Calculated properties

1. C40 CrSi2, -1% equibiaxial strain in (0001): r²SCAN (remark: without LO-TO splitting) maximum zone-center phonon frequency (no LO-TO splitting) 500 cm^-1; vs experiment: unstrained CrSi2 (P6422): highest zone-centre phonon = 456 cm⁻¹ (single crystal, 295 K, circularly polarised Raman)
2. ZnAlPTe [#160]: GGA-PBEsol (remark: without LO-TO splitting) maximum zone-center phonon frequency (no LO-TO splitting) 399 cm^-1
3. RbKHgP [#186]: HSE (remark: without LO-TO splitting) maximum zone-center phonon frequency (no LO-TO splitting) 142 cm^-1
4. ScPdAg4 [#216]: MACE-MPA-0 (machine-learned potential) (remark: without LO-TO splitting) maximum zone-center phonon frequency (no LO-TO splitting) 268 cm^-1
5. SrPdAuSi2 [I-4m2], -2.4% uniaxial strain along [110]: GGA-PBEsol (remark: without LO-TO splitting) maximum zone-center phonon frequency (no LO-TO splitting) 355 cm^-1
6. ScCuSnS3 [#11]: GGA-PBEsol (remark: without LO-TO splitting) maximum zone-center phonon frequency (no LO-TO splitting) 305 cm^-1
7. MgBe2SeS2 [Cc], -2.4% uniaxial strain along [001]: CHGNet 0.3.0+D3(BJ) (machine-learned potential) (remark: without LO-TO splitting) maximum zone-center phonon frequency (no LO-TO splitting) 508 cm^-1
8. BaSrNi2Ru2Ge4 [C222]: r²SCAN (remark: without LO-TO splitting) maximum zone-center phonon frequency (no LO-TO splitting) 286 cm^-1
9. In2PAs [P3m1], +2.4% biaxial strain in the (0001) plane: GGA-PBEsol (remark: without LO-TO splitting) maximum zone-center phonon frequency (no LO-TO splitting) 311 cm^-1
10. Na6Ga2As3P [Cm]: PET-OMat-S (machine-learned potential) (remark: without LO-TO splitting) maximum zone-center phonon frequency (no LO-TO splitting) 276 cm^-1
11. LaCu2Zn2 [#139], +2% equibiaxial strain in (110): PET-OMAD-S (machine-learned potential) (remark: without LO-TO splitting) maximum zone-center phonon frequency (no LO-TO splitting) 185 cm^-1
12. LiZnCl3 [#36]: rVV10 (remark: without LO-TO splitting) maximum zone-center phonon frequency (no LO-TO splitting) 318 cm^-1